Compound, Space group, System, Method, Result, measured
Zn4GeSiO8, I-4, -, PBE0@PBE, calculated band gap Eg 5.04 eV, -
boron phosphide, -, free-standing 2D crystal, HSEsol, calculated band gap Eg 1.34 eV, -
SnCa₃I₈, P3m1, -0.5% equibiaxial strain in (0001), HSE06@PBE, calculated direct band gap 2.867 eV, -
L10 PtCo, -, moments aligned ferromagnetically, PBEsol, formation energy from the elements -0.08 eV per atom, -
L12 Pt3Ga, Pm-3m, -, PET-MAD-S 1.6 (machine-learned potential), aggregate compressional wave velocity VP 4.088 km/s; S-wave velocity of the polycrystalline material 1.928 km/s; Debye temperature from elastic constants 262.3 K, -
CoCdO₂, Pmc2₁, ferromagnetic (100) sheets with alternating magnetization, PBE+U, calculated band gap Eg 0.00 eV, -
Co, Fm-3m, -, WC, average DOS within approximately ±0.2 eV of the Fermi level 1.125 states/eV per atom; average Fermi velocity 3.777 10⁵ m/s; spin polarization P close to the Fermi level -68.67 %; maximum local spin moment 1.597 μB, "Co (cubic close-packed (fcc), nanocrystalline, Fm-3m): ordered moment 1.8 μB (film, 21.6 nm, for Co, 300 K, SQUID magnetometry)"
PTaO₄, Cmcm, -, r2SCAN+D3(BJ)-ATM, VRH shear modulus G 95.30 GPa; polycrystalline Young's modulus (Hill) 238.7 GPa, -
cubic sodium selenoantimonate, -, +2.4% equibiaxial strain in (001), HSE06, calculated direct band gap 1.903 eV, -
Pb₂NaTlI₆, P4/mmm, -, PBEsol, formation energy from the elements -0.72 eV per atom, -
ZnO, F-43m, -, PBE+U, calculated direct band gap 1.164 eV, band gap 3.27 eV (zinc blende)
Ni₃Pt₃Fe₂, Cmmm, pressure: 5 GPa, MACE-MPA-0 (machine-learned potential), volume per atom 12.9 Å³/atom, -
VHf₂Se₆, -, "free-standing 2D crystal, under an in-plane biaxial strain of -0.5%", WC, magnetic moment 0.13 μB/atom, -
zincblende indium(III) nitride, -, pressure: 3 GPa, B3LYP, calculated direct band gap 0.865 eV, "InN (zincblende, F-43m) at ambient pressure: band gap 0.61 eV (direct)"
MoSSe, P3̄m1, -, LDA, volume per atom 18.2 Å³/atom, -
Sn₃TiO₆, P4/mmm, -, SevenNet-l3i5 (machine-learned potential), volume per atom 13.1 Å³/atom, -